First-principles data

compound & symmetry & system & theory & remark & result & lab value \\
\hline
HgSn4SeTe4 & R3m, No. 160 & - & r2SCAN & - & atomic volume 30.6 Å³ per atom & - \\
aluminum arsenide & - & -1% (111) biaxial strain & MACE-MPA-0+D3(BJ) (machine-learned potential) & - & E_strain 2.446 meV atom⁻¹; half-trace of the in-plane stress tensor (compression negative) -1.736 GPa & - \\
HfTi3Si2C6 & P3m1 & -0.75% biaxial strain in the (0001) plane & PBEsol & - & lowest optical phonon frequency at Γ (imaginary shown as negative) 19.19 1/cm & - \\
B3N2P & Imm2 & - & GFN1-xTB (tight binding) & - & transverse sound velocity v_t of the polycrystalline aggregate 8.417 km s⁻¹; elastic Debye temperature θ_D 1392 K & - \\
NbZrSe4 & I-4m2, No. 119 & - & PET-OMAD-S (machine-learned potential) & without LO-TO splitting & highest Γ-point phonon frequency 246 1/cm & - \\
AgMgRbTe2 & I-4m2, No. 119 & ε_[001] = +0.5%, uniaxial & PBEsol & without LO-TO splitting & highest Γ-point phonon frequency 254 1/cm & - \\
Zn5S3SeTe & R3m, No. 160 & -1.5% (10-10) biaxial strain & r2SCAN & - & unit-cell edge length a 3.976 Å; c lattice constant 47.74 Å; mass per unit volume 4.866 g/cm^3; mean nearest-neighbor separation 2.363 Å; shortest bond length from Se to its first coordination sphere 2.423 Å; distance from Se to its farthest first-shell neighbor 2.435 Å & - \\
Al3NiCoRu & P3m1, No. 156 & - & BLYP & - & electronic DOS in a window of about ±0.2 eV centered on the Fermi energy 0.506 states/eV per atom & - \\
ordered HgAs1.5P0.5 & Pc, No. 7 & - & r2SCAN & - & ΔE_f 0.04 eV per atom & - \\
AlAg5 & P4/mmm, No. 123 & - & HSE06 & - & atomic volume 17.3 Å³ per atom & - \\
In4Ni2Y & I4/mmm, No. 139 & - & HISS & - & electronic DOS in a window of about ±0.2 eV centered on the Fermi energy 0.347 states/eV per atom & - \\
SnHg2CdTe4 & I-4, No. 82 & - & HSE06 & - & conduction-band effective mass 0.24 m₀ & - \\
ZrOHI & R-3m, No. 166 & at 8 gigapascals & LDA (VWN) & - & computed bandgap energy 2.12 eV & - \\
Zn2SnBe2Te5 & Imm2, No. 44 & - & r2SCAN & - & mass per unit volume 5.320 g/cm^3; mean nearest-neighbor separation 2.564 Å; unit-cell edge length a 4.191 Å; unit-cell parameter b 23.45 Å; c lattice constant 5.750 Å; ⟨d⟩ from the Be site to its 4 NNs 2.465 Å & - \\
MoTi3C4 & R-3m, No. 166 & - & SevenNet-0 (machine-learned potential) & - & lowest optical phonon frequency at Γ (imaginary shown as negative) 65.36 1/cm & - \\
CuIn2O4 & P4/ncc, No. 130 & in the unit cell of Bi2CuO4 & HSE06 & - & largest on-site spin moment 0.714 Bohr magnetons & - \\
NbAgIn2 & P4/mmm & - & PBEsol & without LO-TO splitting & highest Γ-point phonon frequency 202 1/cm & - \\
ordered Hf0.75Ti0.25O2 & C2/m, No. 12 & -2.4% (001) biaxial strain & vdW-DF & - & E_strain 13.08 meV atom⁻¹; half-trace of the in-plane stress tensor (compression negative) -7.046 GPa & - \\
trigonal barium disilicide & - & - & PET-OMAD-S (machine-learned potential) & without LO-TO splitting & highest Γ-point phonon frequency 412 1/cm & BaSi2 (orthorhombic, Pnma): highest zone-centre phonon = 486 cm⁻¹ (film, Raman microscopy) \\
WC-type molybdenum phosphide & - & - & OFR2 & - & atomic volume 14.3 Å³ per atom & volume = 14.35 Å³/atom (diffraction) \\
PdNiO2 & R-3m & -1% biaxial strain in the (0001) plane & r2SCAN & - & lattice strain perpendicular to the (0001) planes 0.538 % & - \\
zinc-blende cadmium sulfide & - & - & LDA+SOC & - & computed min. direct gap 0.814 eV & band gap = 2.42 eV (sphalerite, 298 K) \\
Cd3BeTe3Se & R3m, No. 160 & - & MS2 & doubtful: it includes the strain energy of another functional's geometry & energy relative to the composition-weighted average of BeCd3Se4 and BeCd3Te4 in their P-43m forms 11.93 meV atom⁻¹ & - \\
AgSrPO4 & Cmcm, No. 63 & - & PBEsol & - & atomic volume 13.9 Å³ per atom & - \\